Simulation summary

OsO4 (I-42m), at 6 GPa
functional: r²SCAN+rVV10
atomic volume: 12 A^3/atom
observed: OsO4 (C2) at ambient pressure: volume = 16.43 Å³/atom (diffraction)

Sn3ZnSeTe3 (Amm2)
functional: HSE
computed band-gap energy: 0.2 eV

Mg2C3 (Pnnm), -3.6% biaxial strain in the (001) plane
functional: BEEF-vdW
atomic volume: 12 A^3/atom

cesium cadmium telluride (Cs2CdTe2) (Ibam, orthorhombic), same cell size and shape as Fr2CdTe2
functional: r²SCAN
⟨dNN⟩: 3.306 angstrom
mean Cs-site bond distance (CN = 8): 4.005 angstrom